formula  symmetry  experimental value  method  volume per atom [A^3/atom]
Fe₂O₃Pr₂Se₂  I4/mmm, no. 139  -  r2SCAN meta-GGA  17.1
Br₂Mg₅N₂Te  I4/mmm, no. 139  -  r2SCAN+rVV10  18.9
CaBe2Ge2-type As₂NdNi₂  -  volume 16.15 Å³/atom (diffraction)  DFT (PBE)  16.9
LiTl2LuF6  Fm-3m  -  HSE06 hybrid DFT  15.8
strontium manganese phosphide SrMnP₂  Cmme, no. 67  -  r2SCAN meta-GGA  21.9
iron scandium fluoride FeScF₆  R-3, no. 148  -  r2SCAN+U  14.0
thorium vanadium oxide ThV₂O₆  C2/m, no. 12  -  r2SCAN meta-GGA  12.6
BaN₄P₂  F-43m, no. 216  -  r2SCAN meta-GGA  14.4